* trigonal Sr3Sc2HfO9 (P-3m1): r2SCAN lattice constant a 5.813 Å, lattice constant c 7.135 Å, density 5.370 g/cm³, mean distance to the nearest neighbour 2.214 Å
* Rb3Ag3As2 (R-3m): r2SCAN density 5.026 g/cm³, mean distance to the nearest neighbour 2.952 Å, lattice constant a 6.192 Å, lattice constant c 21.78 Å, mean distance from the Rb site to its first shell of neighbours 3.826 Å
* Gd2S3-type yttria (Pnma): HSE06 volume 13 Å³/atom; vs experiment: Y2O3 (Ia-3): volume = 14.87 Å³/atom (diffraction)
* rhombohedral ScWN3 (R3c): vdW-DF3-opt1 mean electron mass 0.58 m_e